Calculated properties

MgTlO6I (P312) / hybrid DFT (HSE06) / theoretical direct band gap: 2.409 eV
Cs₂RbAlF₆ (Fm3̄m) / GW (G₀W₀@r²SCAN) / theoretical direct band gap: 10.56 eV
cubic CsHgCl3 (Pm-3m) / M06-SX (remark: doubtful) / theoretical direct band gap: 2.398 eV
wolframite InTaO₄, (001) plane strained biaxially by +1%, remaining dimensions unchanged / DFT (PBEsol) / theoretical direct band gap: 3.758 eV
CsAu₂Cl₂I (P2₁/m) / GW (G₀W₀@r²SCAN) / theoretical direct band gap: 2.256 eV
YSeCl (F4̄3m), with the lattice vectors of LaSeCl / DFT (PBEsol) / theoretical direct band gap: 2.367 eV
In₃AlP₃Sb (R3m), [0001]–[112̄0] shear strain: +1.12% / HISS / theoretical direct band gap: 0.570 eV / elastic strain energy: 0.343 meV atom⁻¹ / τ_shear: 0.377 GPa
delta-TaNO / hybrid DFT (HSE06) / theoretical direct band gap: 3.075 eV; vs lab value: TaNO (C2/m): smallest direct gap = 2.59 eV (powder, optical)
HfSnSSe₃ (Cm) / HSE06+D3(BJ) / theoretical direct band gap: 1.696 eV / hole eff. mass (directional harmonic avg.): 0.586 m_0
Ba₂SrO₃ (Immm) / hybrid DFT (HSE06) / theoretical direct band gap: 3.555 eV
K₂PdSe₂ (Cmc2₁), with the lattice vectors of K₂PdS₂ / DD-RSH-CAM / theoretical direct band gap: 3.091 eV
BeZnSeTe (Pmm2), +1.5% uniaxial strain along [001], other dimensions held / hybrid DFT (HSE06) / theoretical direct band gap: 2.307 eV